DFT results

r²SCAN gives the (0001) surface of LiHg3 (P63/mmc) (4.8 Å film) a separation of the film's two opposite outermost atomic planes of 2.659 angstrom.

PET-MAD-S 1.6 (machine-learned potential) predicts that the V<sub>Sb</sub><sup>×</sup> defect (site 2 of 3) in orthorhombic In<sub>3</sub>GaPSb<sub>3</sub> (Pmm2, no. 25) (32-site supercell, all Δμ = 0 relative to the elemental phases) has an E<sub>f</sub> of 2.12 eV.

PBEsol predicts that hexagonal Be(11-20) (P6<sub>3</sub>/mmc, no. 194) (d<sub>slab</sub> = 10.2 Å) has a work function φ of 4.07 eV. Measurements on Be (P63/mmc) find a work function of 5 eV (photoelectric effect).

PBEsol gives a free-standing 2D crystal of trigonal NbSSe (P-3m1, no. 164) (4L) a work function φ of 5.76 eV.

PBEsol predicts that the Bi<sub>Ge</sub> defect in tetragonal Ca<sub>4</sub>SiGe (P4/mmm, no. 123) (substitution level 1/4) has a ΔE<sub>sub</sub> of -0.58 eV.

PBE gives NaLi5CdCl8 (Immm) a mean atomic volume of 19.9 Å^3/atom.

r²SCAN predicts that cubic AlN(110) (F-43m, no. 216) (d<sub>slab</sub> = 9.3 Å) has a computed E<sub>g</sub> (direct) of 3.451 eV. As measured, AlN (F-43m) has a smallest direct gap of 5.93 eV (film, spectroscopic ellipsometry).

PET-OMat-S+D3(BJ) (machine-learned potential) gives orthorhombic LiTaO<sub>3</sub>(010) (Cmcm, no. 63) (d<sub>slab</sub> = 11.3 Å) an E<sub>surf</sub> of 2.93 J/m².

PBEsol predicts that rhombohedral Hf<sub>3</sub>W<sub>3</sub>Sb<sub>2</sub> (R32, no. 155) has a length of lattice vector a of 7.426 angstrom and a cell parameter along the c axis of 9.148 angstrom.

PBE+D3(BJ) predicts that a neutral Na interstitial in alpha-NaH2N (Fddd) (32-atom cell) (remark: doubtful) has a total spin magnetic moment of the cell of 0.180 Bohr magnetons and a largest atomic spin magnetic moment of 0.009 Bohr magnetons.

PBE predicts that the Cl<sub>N</sub> defect (next to 3 Mo and 3 Ta) in trigonal TaWMoN<sub>3</sub> (P3m1, no. 156) (substitution level 1/12) has a ΔE<sub>sub</sub> of 3.78 eV.

r2SCAN+rVV10 predicts that the Si<sub>P</sub> defect (next to 2 Cd and 2 Ta) in orthorhombic Cd<sub>2</sub>GaTaP<sub>4</sub> (Pmm2, no. 25) (substitution level 1/16) has a total spin magnetic moment of the cell of 1 Bohr magnetons and a largest atomic spin magnetic moment of 0.141 Bohr magnetons.